Benchmark for rhombohedral BiI3

Cohesive energy
- calculated, r2SCAN: 2.05 eV/atom
- calculated, r2SCAN+rVV10: 2.24 eV/atom
- lab: 1.62 eV per atom (heats of formation)

Band gap
- calculated, DD-r2SCANH with spin-orbit coupling, on the r2SCAN+rVV10 structure: 2.19 eV
- calculated, revTPSS: 2.56 eV
- calculated, r2SCANh: 3.29 eV
- calculated, vdW-DF3-opt2: 2.27 eV
- calculated, PBEsol: 2.30 eV
- calculated, HSE06: 3.08 eV
- calculated, LDA: 2.23 eV
- calculated, rVV10: 2.13 eV
- calculated, HISS, on the r2SCAN+rVV10 structure: 3.31 eV
- calculated, r2SCAN+D3: 2.75 eV
- calculated, QSGW, on the r2SCAN+rVV10 structure: 3.90 eV
- calculated, PBE: 2.52 eV
- calculated, G0W0 with spin-orbit coupling: 2.34 eV
- calculated, r2SCAN: 2.80 eV
- lab: 1.68 eV (optical gap, UV-Vis)

Static dielectric constant
- calculated, r2SCAN+rVV10: 12.7
- calculated, PBE+D3(BJ): 13.33
- calculated, r2SCAN+D4: 12.5
- lab: 54 (rhombohedral, in the basal plane)
- lab: 8.6 (along c)